Computed values

| Compound | Symmetry | System | Method | Remark | Result | measured |
|---|---|---|---|---|---|---|
| MoGeSi | No. 22 | - | SevenNet-l3i5 (machine-learned potential) | - | shear modulus (Hill average) 62.51 GPa; Young's modulus (Hill average) 167.1 GPa; Poisson's ratio (Hill average) 0.336; longitudinal speed of sound in a polycrystal 5.840 km/s; transverse speed of sound in a polycrystal 2.900 km/s; elastic Debye temperature 396.1 K | - |
| HfZr2 | No. 187 | - | DFT (r2SCAN) | - | density of states within about 0.2 eV of the Fermi level 0.925 states/eV per atom; mean Fermi velocity 3.217 10⁵ m/s; Drude plasma energy (mean over directions) 3.856 eV; Drude plasma energy (in the basal plane) 3.941 eV; Drude plasma energy (along c) 3.681 eV; resistivity times mean free path, ρλ (mean over directions) 13.73 10⁻¹⁶ Ω m² | - |
| Hf2Ta2Al3 | P6/mmm | - | BLYP | - | density of states within about 0.2 eV of the Fermi level 0.732 states/eV per atom | - |
| lead sulfide | No. 11 | at 6 GPa | DFT (r2SCAN) | without LO-TO splitting | top optical phonon 282 cm-1 | PbS (Fm-3m) at ambient pressure: highest zone-centre phonon 65 cm⁻¹ (at 300 K) |